DFT results

| Crystal | Space group | Case | Theory | Result | experimental value |
|---|---|---|---|---|---|
| AlNiY | P$\bar{6}$2m | - | OFR2 | volume 17.7 Å³ per atom | - |
| ZnBa$_3$O | Pm$\bar{3}$m | - | MACE-MPA-0 (machine-learned potential) | volume 33.3 Å³ per atom | - |
| ordered Rb$_{0.5}$Na$_{0.5}$Br | P4/nmm | - | DD-RSH-CAM | calculated band gap 6.95 eV | - |
| AgI3 | R-3m | - | DFT (LDA) | lowest optical phonon at the zone centre (negative if imaginary) 36.37 cm⁻¹ | - |
| BeLi$_2$S$_2$ | Ibam | - | PET-OMAD-S (machine-learned potential) | shear modulus (Hill average) 25.38 GPa; Young's modulus (Hill average) 64.34 GPa; highest zone-centre vibration of the computed cell 605.1 cm⁻¹; Poisson's ratio (Hill average) 0.268; longitudinal speed of sound in a polycrystal 6.309 km/s; transverse speed of sound in a polycrystal 3.554 km/s | - |
| PtNb$_4$ | Fmmm | at the lattice parameters of Nb$_4$Ni | DFT-r2SCAN | lowest optical phonon at the zone centre (negative if imaginary) 54.73 cm⁻¹ | - |
| Ga$_3$InPAs$_3$ | R3m | - | DFT-HSE06 | calculated band gap 0.88 eV | - |
| A15 PtTi$_3$ | - | (111)-plane biaxial strain: -1% | DFT-PBEsol | volume 15.3 Å³ per atom | unstrained PtTi3 (Pm-3n): volume 15.91 Å³/atom (diffraction) |
| AlIn$_4$Sb$_3$P$_2$ | Cm | - | PET-OMAD-S (machine-learned potential) | longitudinal speed of sound in a polycrystal 3.978 km/s; transverse speed of sound in a polycrystal 2.125 km/s; elastic Debye temperature 229.0 K | - |
| CdO | P6$_3$/mmc | - | DFT-r2SCAN | volume 15.3 Å³ per atom | CdO (Fm-3m): volume 12.94 Å³/atom (diffraction) |
| BeLiP | P$\bar{6}$m2 | - | PET-MAD-S 1.6 (machine-learned potential) | elastic constant C44 7.58 GPa; Poisson's ratio (Hill average) 0.270 | - |
| orthorhombic Mo$_2$ZrO$_8$ | - | under uniaxial strain of +1% in the [001] direction | DFT-HSE06 | calculated band gap 4.66 eV | - |
| ZrSrO$_3$ | Pnma | +4.5% shear, axes [010] and [100] | HISS | calculated band gap 6.03 eV | - |
| TaNb6Pd | Pm-3 | - | MACE-MPA-0 (machine-learned potential) | volume 18.1 Å³ per atom | - |
| BiCs$_4$Sb$_3$N$_4$ | Cm | - | DFT-PBEsol | volume 35.7 Å³ per atom | - |
| RbKCs$_2$Se$_2$ | P$\bar{4}$m2 | - | DFT-r2SCAN | volume 45.9 Å³ per atom | - |
| CuZnPt$_2$Ba$_4$Sb$_4$ | Imm2 | under uniaxial strain of -2% in the [001] direction | DFT-r2SCAN | longest distance from Sb to its first shell of neighbours 2.707 Å; mean transverse strain 0.610 % | - |
| Ba2SrRuS6 | I4/m | - | optB86b-vdW | density of states within about 0.2 eV of the Fermi level 0.561 states/eV per atom; spin polarisation near the Fermi level -15.63 %; largest spin moment on one atom 0.221 μB | - |
| rock-salt TaC | Fm-3m | - | DFT (LDA) | volume 10.8 Å³ per atom | volume 11.04 Å³/atom (diffraction) |
| AlB$_4$N$_5$ | R3m | (0001)-plane biaxial strain: -0.5% | DFT-r2SCAN | volume 6.7 Å³ per atom | - |
| Rh4Sn3Pb5 | P-43m | -1.2% uniaxial strain along [110] | DFT-HSE06 | calculated band gap 0.00 eV | - |
| Si$_2$CGe | Pmm2 | under uniaxial strain of -1.5% in the [010] direction | DFT-r2SCAN | volume 15.4 Å³ per atom | - |
| Au$_2$NaKTe$_2$ | Amm2 | at the lattice parameters of KNaAu$_2$Se$_2$ | DFT-r2SCAN | calculated band gap 1.68 eV | - |
| In$_2$GaAlZn$_4$Ba$_2$ | Amm2 | - | PET-MAD-S 1.6 (machine-learned potential) | formation energy -0.35 eV per atom | - |